Computed values

When CsCaBr2I (space group Pmma) is calculated with PBE, the volume is 41.7 Å³/atom.
When zinc blende GaP is calculated with PBE, the volume is 20.8 Å³/atom. Measurements on it find a volume of 20.24 Å³/atom (diffraction).
We ran LDA on CoAl₄ (space group C2/m, no. 12) (at 10 GPa) and found that its density of states within about 0.2 eV of the Fermi level is 0.402 states/eV per atom.
We ran PBEsol on Sc₂InAl₂N₅ (space group I4/mmm, no. 139) (-1% uniaxial strain along [001]) and found that its volume is 10.5 Å³/atom.